First-principles data

C54 titanium disilicide was studied in WC, where its calculated band gap equals 0.00 eV. Experiment gives it a band gap of 0 eV (a metal, no gap).

monoclinic SnPbGe6Te8 [Cm, #8] was studied in HSE06@PBE, where its calculated band gap equals 0.80 eV.

A two-dimensional crystal of Janus SnSSe [P3m1, #156] (1-layer-thick film) was studied in HSE06@PBE, where its calculated band gap equals 1.59 eV. Experiment gives SnSSe (alloy, P-3m1) a band gap of 1.59 eV (nanostructure, diffuse reflectance).

Within DFT-PBEsol, hexagonal SnGe(10-10) surface [P6_3/mmc, #194] (slab thickness = 13.3 Å) is found to have a calculated band gap of 0.00 eV.

A two-dimensional crystal of rhombohedral cadmium chloride [R-3m, #166] (number of layers: 2) was studied in DFT-r2SCAN, where its calculated band gap equals 4.38 eV. In experiments on bulk CdCl2 (R-3m), the band gap is 6.4 eV (single crystal, near-normal-incidence reflectance).

hexagonal SrLaGe4(11-20) surface [P6/mmm, #191] (slab thickness = 4.4 Å) was studied in revPBE, where its calculated band gap equals 0.00 eV.

Within HSEsol, monoclinic In4Ga2Al2Sb5As3 [Pm, #6] (remark: doubtful: the step to a band edge, which was taken from another method's bands, may not hold here) is found to have a calculated band gap of 0.00 eV.

Within HSE06@PBE, a sheet of WSSe [Cm] (2 layers) is found to have a calculated band gap of 1.82 eV. In the lab, WSSe (P3m1) shows an optical gap of 1.9 eV (film, 1 layer, 0 K, photoluminescence).